Crystal  Space group  System  observed  Functional  Remark  Result
hcp Al  P63/mmc  started as hcp  -  DFT (LDA)  doubtful: it includes the strain energy of another functional's geometry  E − E_fcc 37.05 meV per atom
Pb  Fm-3m  -  plasma energy 7.36 eV (Drude fit by eye to infrared optical constants)  optB86b-vdW  -  average Fermi velocity 13.86 10⁵ m/s; Drude plasma energy ħω_p averaged over directions 9.235 eV; (ρλ)_avg over directions 8.218 10⁻¹⁶ Ω m²
Cu3Au-type PtCu3  -  at 7.5 GPa  -  DFT (PBE)  -  Drude plasma energy ħω_p averaged over directions 6.626 eV; (ρλ)_avg over directions 8.836 10⁻¹⁶ Ω m²
GeSi2  Cm  +2% uniaxial strain along [100], other dimensions held  -  DFT (PBEsol)  -  calculated direct gap Eg,dir 0.336 eV
B2NP  P3m1  -0.5% uniaxial strain along [1-100]  -  DFT (PBEsol)  -  a-axis length 2.866 Å; c lattice constant 4.855 Å; ρ 3.193 g/cm^3; average distance from each atom to its closest neighbor 1.685 Å; shortest P nearest-neighbour distance 1.841 Å; maximum distance from P to its first-shell neighbors 1.974 Å
La3FeWO9  P63  -  -  PBE+U  -  mean atomic volume 15 Å³ per atom
MoAg6  Fm-3m  -1% uniaxial strain along [111]  -  DFT (PBEsol)  -  mean atomic volume 19 Å³ per atom
SiGe  I-4m2  +3% uniaxial strain along [110]  -  GFN1-xTB (tight binding)  -  E(ε) − E(0) 5.352 meV per atom; axial stress under uniaxial loading (tensile positive) 2.544 GPa
greenockite (CdS)  -  -  CdS (F-43m): highest zone-centre phonon 246 cm⁻¹ (film, 4.1 nm, 100 K, in situ resonant Raman)  PET-MAD-S 1.6 (machine-learned potential)  without LO-TO splitting  highest Γ-point phonon frequency 301 cm-1
LiCaN  Pnma  +2% biaxial strain in the (001) plane  -  PET-OMat-S (machine-learned potential)  -  mean atomic volume 15 Å³ per atom
As2Sb2SeS3Te2  -  2D form  -  DFT (PBEsol)  -  average distance from each atom to its closest neighbor 2.551 Å; height difference Δz between the highest and lowest atoms 7.232 Å; a-axis length 7.838 Å; lattice constant b 13.54 Å; avg. 1NN shell distance (As site) 2.718 Å
Pb2ZrHfO6  R3m  -  -  MACE-MPA-0 (machine-learned potential)  -  lowest optical phonon frequency at Γ (imaginary shown as negative) -57.45 cm-1
Hf3ZrO8  I-42m  -2% uniaxial strain along [001]  -  DFT (PBEsol)  -  CBM effective mass 0.76 m_0
ThCr2Si2-type BaFe2As2  -  +3% biaxial strain in the (001) plane  -  DFT (PBE)  -  density of states N(E) averaged over approximately EF ± 0.2 eV 0.513 states/eV per atom
Ga3Al2PAs4  R3m  -  -  DFT (PBE)  -  calculated electronic band gap 0.8 eV
TaWCo6  P4/mmm  -  -  WC  -  E_form -0.2 eV per atom
KNbO3  Pm-3m  +2.25% biaxial strain in the (001) plane, other dimensions held  -  DFT (PBEsol)  -  E(ε) − E(0) 17.57 meV per atom; average in-plane stress (σxx + σyy)/2 (tensile > 0) 9.693 GPa
Bi2Sb2Se3Te3  R3m  -3% biaxial strain in the (0001) plane  -  PBE+D4  -  E(ε) − E(0) 14.29 meV per atom; average in-plane stress (σxx + σyy)/2 (tensile > 0) -2.621 GPa
PdAuSn2  P-3m1  +2% uniaxial strain along [0001], other dimensions held  -  CHGNet 0.3.0 (machine-learned potential)  -  E(ε) − E(0) 2.625 meV per atom; axial stress under uniaxial loading (tensile positive) 1.766 GPa
B5P3Sb2  R3m  -  -  DFT (r2SCAN)  -  calculated electronic band gap 0.4 eV
Er4NiAs  P4/mcc  -  -  DFT (PBE)  -  a-axis length 6.843 Å; c lattice constant 6.142 Å
Mg2CdZnTe4  P3m1  P3m1 order with 10% unlike pairs  -  DFT (r2SCAN)  doubtful: it includes the strain energy of another functional's geometry  total energy with respect to the P3m1 configuration with 20% unlike-atom pairs -0.995 meV per atom
Hf3ZrC4  Cmmm  -1.5% uniaxial strain along [100]  -  rev-vdW-DF2  -  density of states N(E) averaged over approximately EF ± 0.2 eV 0.135 states/eV per atom
RbTeSeO6  Imma  -  -  SevenNet-l3i5 (machine-learned potential)  -  mean atomic volume 15 Å³ per atom